According to HSEsol, hexagonal Ti₆PdSn₂ (space group P6̄2m, No. 189) has a volume per atom of 17.3 A^3/atom. When BeO (P42/mnm) is measured, the volume is 6.97 Å³/atom (diffraction). According to DFT (PBEsol), BeO (space group P42/mnm) has a volume per atom of 7.1 A^3/atom. According to BEEF-vdW, MoIrAl (space group Imma) has an electronic density of states near the Fermi level (within about 0.2 eV) of 0.738 states/eV per atom. According to revTPSS, monoclinic InGaAl₂P₂Sb₂ (space group P2, No. 3) has a volume per atom of 25.8 A^3/atom. At the HSE06+D3(BJ) level, SrThBr6 (space group C2/m) (remark: without LO-TO splitting) shows a maximum zone-center phonon frequency (no LO-TO splitting) of 195 cm^-1. At the hybrid DFT (HSE06) level, cubic CdSiF₆ (space group Fm3̄m, No. 225) shows an effective mass of electrons of 0.56 m0. At the MACE-MPA-0 (machine-learned potential) level, orthorhombic NaAgTe (space group Cmme, No. 67) (remark: doubtful: it relaxed to a cell whose proportions differ from the given one's by over 8%) shows a volume per atom of 34.0 A^3/atom. According to EAM (force field), Co9Cu2Pd (space group Immm) has a Voigt–Reuss–Hill shear modulus of 55.83 GPa, a Young's modulus E in the Hill approximation of 150.5 GPa, a frequency of the highest optical mode at Γ in the computed cell of 297.4 cm^-1, an excess enthalpy over a mechanical mixture of I4/mmm Co₃Pd and I4/mmm Co₃Cu of 3.143 meV/atom, a polycrystalline Poisson's ratio ν (Hill average) of 0.348 and an isotropic aggregate V_P of 5.132 km/s. According to DFT (PBEsol), orthorhombic Ag₂SiSe₃ (space group Cmc2₁, No. 36) has a lowest zone-center optical phonon frequency (negative if imaginary) of 23.63 cm^-1. According to PET-OMAD-S (machine-learned potential), orthorhombic Ca₄NAsTe (space group Cmcm, No. 63) has a Voigt–Reuss–Hill shear modulus of 37.12 GPa, a Young's modulus E in the Hill approximation of 89.78 GPa, a polycrystalline Poisson's ratio ν (Hill average) of 0.209, an isotropic aggregate V_P of 5.200 km/s, a transverse acoustic velocity v_T in polycrystalline form of 3.153 km/s and a Debye temperature derived from elastic moduli of 359.9 K. At the hybrid DFT (HSE06) level, hexagonal Ca₃Ag (space group P6̄m2, No. 187) (using the Ca₃Mg cell parameters) shows a calculated band-gap energy of 0.00 eV. In experiments on unstrained TiPtAl (P63/mmc), a = 4.393, c = 5.484 Å (single crystal, single-crystal X-ray diffraction). At the DFT (r2SCAN) level, hexagonal TiPtAl (space group P6₃/mmc, No. 194) (-1.2% [112̄0] uniaxial strain) shows an a-axis length of 4.409 Å, a unit-cell parameter c of 5.461 Å, a density of 9.835 g/cm3, an average nearest-neighbor distance of 2.595 Å, a distance from aluminum to the closest atom in its first coordination shell of 2.528 Å and a maximum first-shell Al–neighbour separation r_max of 2.898 Å. According to DFT (r2SCAN), NbMoPtAl5 (space group Pmm2) has a resistivity ρ at 300 K of 55.2 μΩ·cm. Experiment gives unstrained Mg2GeO4 (Fd-3m) a volume of 10.01 Å³/atom (diffraction). At the PET-OMAD-S (machine-learned potential) level, Mg2GeO4 (space group Fd-3m) (+1.2% uniaxial strain along [001]) shows a volume per atom of 10.2 A^3/atom. According to DFT (PBEsol), tetragonal AgLaCuGa₂ (space group I4̄m2, No. 119) has an electronic density of states near the Fermi level (within about 0.2 eV) of 0.566 states/eV per atom, a Voigt–Reuss–Hill shear modulus of 31.73 GPa, a Young's modulus E in the Hill approximation of 85.32 GPa, an elastic stiffness coefficient c11 of 147.2 GPa, an elastic stiffness coefficient c12 of 46.06 GPa and an elastic stiffness coefficient c13 of 79.26 GPa. According to hybrid DFT (HSE06), monoclinic RaBaSrSe₃ (space group C2/m, No. 12) has a volume per atom of 35.7 A^3/atom.